With LDA, we obtain for the neutral V_Si defect (site 4 of 9) in Sn7Si9 in Cm (48-atom supercell) a theoretical gap between filled and empty levels of 0.000 eV. Calculations on the La_Y defect (next to 2 As and 4 Se) in Y4AsSe3 in Pm-3m (sublattice concentration 1/16) with r2SCAN yield a density of states within about 0.4 eV of the Fermi level of 0.428 states/eV per atom. Calculations on Cd substituting for In in Ba2In2O5 in P4/mmm (1 in 8) with LDA (remark: doubtful: the moment doesn't fit the electron count, so bands are partly filled on this k-mesh) yield a net spin moment of the cell of 0.527 μB and a largest spin moment on one atom of 0.054 μB. Calculations on the neutral V_Sb defect (site 2 of 2) in Al4InAs3Sb2 in Cm (30-atom supercell) with r2SCAN yield a mean outward shift of the defect site's first shell of neighbours of -0.364 Å and a largest shift of a host atom of 0.905 Å. With r2SCAN, we obtain for TiAu2Al in Fm-3m a lattice constant a of 6.412 Å, a density of 11.81 g/cm³, a mean distance to the nearest neighbour of 2.776 Å and a shortest distance between two atoms of 2.776 Å. With PET-OMat-S (machine-learned potential), we obtain for In2Eu in Imma a volume of 28.8 Å³ per atom. In the lab, In2Eu (P63/mmc) shows a volume of 28.11 Å³/atom (diffraction). Calculations on a (100)-oriented surface of ZrMn2Ge2 in I4/mmm (3.8 Å thick film) with HSE06 (remark: doubtful: it includes the strain energy of another functional's geometry) yield a surface energy of 1.18 J/m². Calculations on a (110)-oriented surface of ZnRhSb in F-43m (8.6 Å thick film) with r2SCAN+D3(BJ) yield a work function of 4.64 eV. With vdW-DF, we obtain for Os7Sc4Ge6 in Im-3m a density of states within about 0.4 eV of the Fermi level of 0.724 states/eV per atom. With r2SCAN, we obtain for a (110)-oriented surface of In2Sc3Mg in P4/mmm (5.0 Å thick film) a density of states within about 0.2 eV of the Fermi level of 1.066 states/eV per atom. With PBEsol, we obtain for Cd substituting for Al (site 1 of 3) in Al3B3P4As2 in Cm (1 in 6) a substitution energy of 1.24 eV. Calculations on AuK2I2Br3 in P1 with HSE06 (remark: doubtful) yield an electron effective mass of 0.26 electron masses.